Bi2 Mn2 Sr1 [I4/mmm, no. 139], under 0.5 GPa pressure | SevenNet-0 (machine-learned potential) (remark: doubtful: it relaxed to a cell whose proportions differ from the given one's by over 8%; without LO-TO splitting) | highest Γ-point phonon frequency 159 cm-1
L12 PtPd$_{3}$ [Pm$\bar{3}$m, no. 221] | PET-MAD-S 1.6 (machine-learned potential) (remark: without LO-TO splitting) | highest Γ-point phonon frequency 220 cm-1
Ge1 Ni2 Ru2 Si1 [P4mm, no. 99] | PBEsol (remark: without LO-TO splitting) | highest Γ-point phonon frequency 414 cm-1
As2 P1 Sc6 Se3 [C2/m, no. 12], uniaxial strain ε = +1.2% along [100] | PBEsol (remark: without LO-TO splitting) | highest Γ-point phonon frequency 311 cm-1
Ir1 Mo2 Nb1 [Ama2, no. 40] | PET-OMAD-S (machine-learned potential) (remark: without LO-TO splitting) | highest Γ-point phonon frequency 285 cm-1
Al1 B1 O4 Zn1 [I$\bar{4}$, no. 82] | PBEsol (remark: without LO-TO splitting) | highest Γ-point phonon frequency 935 cm-1
YZn3Al2 [P6/mmm] | PET-OMat-S (machine-learned potential) (remark: without LO-TO splitting) | highest Γ-point phonon frequency 318 cm-1
S4 Se2 V2 Zr1 [P$\bar{3}$m1, no. 164], under biaxial strain of -2.25% in the (0001) plane | rVV10 (remark: without LO-TO splitting) | highest Γ-point phonon frequency 375 cm-1
S2 Se1 Te1 Zn4 [Amm2, no. 38] | SevenNet-0+D3(BJ) (machine-learned potential) (remark: without LO-TO splitting) | highest Γ-point phonon frequency 260 cm-1
Au3 Se4 V1 [P$\bar{4}$3m, no. 215], under biaxial strain of +1.5% in the (110) plane | r2SCAN (remark: without LO-TO splitting) | highest Γ-point phonon frequency 286 cm-1
Bi1 Ni1 Pd1 [P$\bar{6}$2m, no. 189] | MACE-MPA-0 (machine-learned potential) (remark: without LO-TO splitting) | highest Γ-point phonon frequency 232 cm-1
C2F4 [P21/c], at 4 GPa | LDA (remark: without LO-TO splitting) | highest Γ-point phonon frequency 1916 cm-1
In3Ga2As2Bi3 [R3m] | PET-MAD-S 1.6+D3(BJ) (machine-learned potential) (remark: without LO-TO splitting) | highest Γ-point phonon frequency 241 cm-1
Ac1 O6 Sc1 Te1 [P312, no. 149] | r²SCAN+D3(BJ) (remark: without LO-TO splitting) | highest Γ-point phonon frequency 704 cm-1
Ta$_{3}$AlC$_{2}$ MAX phase, under 16 GPa pressure | HSE06 (remark: without LO-TO splitting) | highest Γ-point phonon frequency 774 cm-1
Sn2NbTe6 [C2/m] | r²SCAN+rVV10 (remark: without LO-TO splitting) | highest Γ-point phonon frequency 185 cm-1
tetragonal CsN$_{3}$ | r2SCAN (remark: without LO-TO splitting) | highest Γ-point phonon frequency 2090 cm-1; vs experimental value: highest zone-centre phonon 2022 cm⁻¹ (azide antisymmetric stretch (nu3), infrared active)
NiAg2Si [I-4m2] | r2SCAN (remark: doubtful: it relaxed to a cell whose proportions differ from the given one's by over 8%; without LO-TO splitting) | highest Γ-point phonon frequency 210 cm-1
VCrW [I4mm] | r2SCAN (remark: without LO-TO splitting) | highest Γ-point phonon frequency 345 cm-1
triclinic CaGe$_{2}$O$_{5}$ | PET-OMat-S (machine-learned potential) (remark: without LO-TO splitting) | highest Γ-point phonon frequency 807 cm-1
BaPdSb2 [Cmcm] | r2SCAN (remark: without LO-TO splitting) | highest Γ-point phonon frequency 160 cm-1
Ga2 Po1 S4 [I4/m, no. 87], under biaxial strain of +2.4% in the (001) plane | r2SCAN (remark: without LO-TO splitting) | highest Γ-point phonon frequency 401 cm-1
Hf7 Ir1 [I4/mmm, no. 139] | PET-OMat-S (machine-learned potential) (remark: without LO-TO splitting) | highest Γ-point phonon frequency 152 cm-1
Ir1 Sr1 Ta1 [P4/nmm, no. 129] | HSE06 (remark: without LO-TO splitting) | highest Γ-point phonon frequency 196 cm-1
As1 Mn2 N1 Sr1 [Cmcm, no. 63], in the CaMn$_{2}$NAs lattice | SevenNet-l3i5 (machine-learned potential) (remark: without LO-TO splitting) | highest Γ-point phonon frequency 712 cm-1
Sb2 Sc1 Y1 [R$\bar{3}$m, no. 166] | PBEsol (remark: without LO-TO splitting) | highest Γ-point phonon frequency 227 cm-1
F6 Hg1 Sn1 [R$\bar{3}$, no. 148], in the HgPbF$_{6}$ lattice | r2SCAN (remark: without LO-TO splitting) | highest Γ-point phonon frequency 586 cm-1
Hf3 Mg1 O4 [Pm$\bar{3}$m, no. 221], in the MgHf$_{3}$N$_{4}$ lattice | PBEsol (remark: without LO-TO splitting) | highest Γ-point phonon frequency 407 cm-1
Hf3 S1 [R$\bar{3}$c, no. 167], in the Ti$_{3}$S lattice | HSE06 (remark: without LO-TO splitting) | highest Γ-point phonon frequency 573 cm-1
Au1 Pt1 [Pmma, no. 51] | PBEsol (remark: without LO-TO splitting) | highest Γ-point phonon frequency 174 cm-1
layered LiCoO2 | PBEsol (remark: without LO-TO splitting) | highest Γ-point phonon frequency 585 cm-1; vs experimental value: highest zone-centre phonon 595 cm⁻¹ (rhombohedral layered, Raman spectroscopy)
Fe2SnGe [P4/mmm] | PBEsol (remark: without LO-TO splitting) | highest Γ-point phonon frequency 293 cm-1